Computed values

Formula, Space group, System, Theory, Calculated band gap [eV], measured
tetragonal GeRuSi, "P4/nmm, no. 129", -, HISS+SOC, 0.00, -
hexagonal Al2CIn, "P63/mmc, no. 194", "(10-10) surface, film thickness 13.5 Å", HISS, 0.00, -
orthorhombic CuPd3Zn, "Cmcm, no. 63", "(001) surface, film thickness 8.1 Å", HSE12s, 0.00, -
triclinic C8Si4TaZr3, "P1, no. 1", -, GGA-PBEsol, 0.00, -
Zr8N8Te3Se, Imm2, -, r2SCAN meta-GGA, 0.00, -
monoclinic NiRhY3, "P21/m, no. 11", "(110) surface, film thickness 13.7 Å", HSE06 hybrid DFT, 0.00, -
MnCoFe3Ni3, I4mm, -, HSE03, 0.00, -
Cs2BaSn2S4, C2/m, "(010) surface, 6.2 Å film", HISS, 2.62, -
tetragonal NiSb2Tb, "P4/nmm, no. 129", "(100) surface, film thickness 6.4 Å", GGA-PBEsol, 0.00, -
weberite-type calcium pyroantimonate, -, -, TPSSh, 3.17, "optical gap = 4.5 eV (from a Tauc plot, at an unstated temperature, by diffuse reflectance, on a powder)"
trigonal OSn2Ti6, "P-3m1, no. 164", "(0001) surface, film thickness 4.7 Å", HSE06 hybrid DFT, 0.00, -
trigonal Ga2SrYZn2, "P-3m1, no. 164", "(11-20) surface, film thickness 4.4 Å", HSE06 hybrid DFT, 0.00, -
triclinic As2B4GaP2Sb, "P1, no. 1", -, GLLB-SC, 1.37, -
Al3Mn4, -, "(001) slab, t_film ≈ 10 Å, surface ∥ parent {100}_cubic", HISS, 0.00, -
YGeS, P4/nmm, "(100) surface, 11.2 Å film", HSE06 hybrid DFT, 0.00, -
tetragonal FePt4, "I4/m, no. 87", "(110) surface, film thickness 13.0 Å", HSE06 hybrid DFT, 0.00, -